## hexagonal P4O10 [R3c]
HSE06+D3 results
energy of formation: -2.02 eV per atom
observed: formation enthalpy -713.2 kcal/mol (hexagonal (H form), 298 K)

## CaZn$_2$N$_2$ [P$\bar{3}$m1]
MS2 results
energy of formation: -0.39 eV per atom

## In$_4$Te$_3$ [Pnnm]
HSE06, corrected for spin-orbit coupling results
energy of formation: -0.37 eV per atom
observed: formation enthalpy -235.5 kJ/mol (powder, 298.15 K, bomb calorimetry of the reaction with Te to InTe)

## AlB2-type ZrB2 [P6/mmm]
vdW-DF-cx results
energy of formation: -1.09 eV per atom
observed: formation enthalpy -320.6 kJ/mol (298 K)

## spinel MnV$_2$O$_4$
DFT-PBEsol results
energy of formation: -2.05 eV per atom

## rock-salt VN
vdW-DF-cx results
energy of formation: -1.21 eV per atom
observed: formation enthalpy -218 kJ/mol, or -1.13 eV/atom (face centred cubic)

## InTe [Fm$\bar{3}$m]
RPBE results
energy of formation: -0.28 eV per atom
observed: InTe (I4/mcm): formation enthalpy -17.2 kcal/mol (298 K)

## defect chalcopyrite ZnGa$_2$S$_4$
OFR2 results
energy of formation: -0.80 eV per atom